Computed values

calcium chloride (CaCl2) in P4_2/mnm was studied in GW (G0W0 from PBE), where its computed E_g equals 8.20 eV. Experimentally, CaCl2 (Pnnm) has a band gap of 10.5 eV (single crystal, XPS and quantum yield).

Within PBE+D3, 2H-SiC in P63mc is found to have an atomic volume of 10.4 Å³ per atom. In experiments on it, the volume is 10.34 Å³/atom (diffraction).

Y2InGaSe6 in P-6m2 (under 2 GPa) was studied in DFT-LDA, where its atomic volume equals 25.5 Å³ per atom.

WMoSe2Te2 in P-6m2 was studied in rev-vdW-DF2, where its atomic volume equals 22.9 Å³ per atom.

Mo3CrN4 in P-3m1 (ordered, space group P3m1, 12% unlike pairs) was studied in GGA-PBEsol, where its density of states N(E) averaged over approximately E_F ± 0.4 eV equals 0.572 states/eV per atom and its energy relative to the ordered P-3m1 structure equals -0.001 meV per atom.

Within r²SCAN, Hf3Ge2SiN8 in Pm is found to have an atomic volume of 14.1 Å³ per atom.

Within GGA-PBE, Ta3S2 in Aem2 (biaxial ε_∥ = -1.5%, (100) plane) is found to have an atomic volume of 18.1 Å³ per atom. Experimentally, unstrained Ta3S2 (Aem2) has a volume of 18.05 Å³/atom (diffraction).

Ta2VSi6 in C222 (biaxial ε_∥ = +1.5%, (001) plane) was studied in GGA-PBE, where its computed E_g equals 0.00 eV.

MnFe2Ni9 in P4/mmm (biaxial ε_∥ = +1%, (001) plane) was studied in GGA-PBE, where its net spin moment equals 1.19 Bohr magnetons per atom.

Within PET-OMat-S (machine-learned potential), Si7Ge in P-43m is found to have a Vickers hardness (empirical model) of 8.885 GPa, a v_L (polycrystal) of 7.765 km s⁻¹, a speed of sound (shear waves, polycrystal) of 4.676 km s⁻¹ and a Debye temperature from elastic wave velocities of 560.1 K.

Within DFT-LDA, a nanosheet of ZnSn2O3 is found to have a CBM depth below vacuum of 3.25 eV.

Within GGA-PBE, W2AuAl5 in P4/mmm (under 10 GPa) is found to have a density of states N(E) averaged over approximately E_F ± 0.2 eV of 0.196 states/eV per atom.

MoH in P4_2/mmc (in the TiH lattice) was studied in DFT-LDA, where its density of states N(E) averaged over approximately E_F ± 0.2 eV equals 0.665 states/eV per atom and its average Fermi velocity equals 4.404 10⁵ m/s.

A sheet of PbCl2 was studied in GGA-PBEsol, where its ionization potential equals 7.21 eV.

Within GGA-PBE, PtNiCu2Al4 in Pmmm ((001) plane strained biaxially by -3%, remaining dimensions unchanged) is found to have an avg. NN distance r_NN of 2.518 angstrom, a smallest first-neighbour distance of aluminum of 2.495 angstrom and a d_max from Al to its first coordination shell of 3.161 angstrom.

Within PBE+D3, gallium antimonide (GaSb) (-0.8% uniaxial deformation along [001]) (remark: without LO-TO splitting) is found to have a top zone-centre optical mode of 216 cm⁻¹. In the lab, GaSb (F-43m) shows a highest zone-centre phonon of 226 cm⁻¹ (by Raman scattering, on a bulk sample).

SrGaAl2Si in P-3m1 (+2% uniaxial deformation along [1-100]) was studied in PET-MAD-S 1.6 (machine-learned potential), where its atomic volume equals 23.4 Å³ per atom.

zinc oxide (ZnO) ((0001) plane strained biaxially by -2.4%, remaining dimensions unchanged) was studied in GGA-PBEsol (remark: doubtful), where its strain energy per atom equals 14.40 meV per atom.

Within PET-OMat-S (machine-learned potential), MnFeP2 in Pmc2_1 is found to have an atomic volume of 11.6 Å³ per atom.

Within GGA-PBE, YGa3O6 in R3 is found to have a mass density of 5.907 g/cc, an avg. NN distance r_NN of 1.984 angstrom, a unit-cell parameter a of 5.249 angstrom, a c of 13.93 angstrom and an average distance from the Y site to its 6 nearest neighbors of 2.289 angstrom.

zinc-blende gallium nitride in F-43m (biaxial ε_∥ = +2.4%, (110) plane) was studied in GLLB-SC, where its computed E_g equals 2.46 eV. Measurements on unstrained GaN (zincblende, F-43m) find a band gap of 3.23 eV (298 K).

Nb2AsP in Cm (-0.8% uniaxial deformation along [100]) was studied in PET-OMAD-S (machine-learned potential), where its strain energy per atom equals 0.493 meV per atom and its longitudinal stress in uniaxial tension (+) or compression (−) equals -1.256 GPa.

Within PET-OMat-S (machine-learned potential), MnZn3 in P4/mmm (biaxial ε_∥ = +0.8%, (001) plane) (remark: doubtful) is found to have a strain energy per atom of 0.911 meV per atom and a ⟨σ_∥⟩ (tension positive) of 1.338 GPa.

ScGaN2 in I41/amd was studied in GGA-PBEsol (remark: doubtful), where its CBM effective mass equals 0.47 mₑ.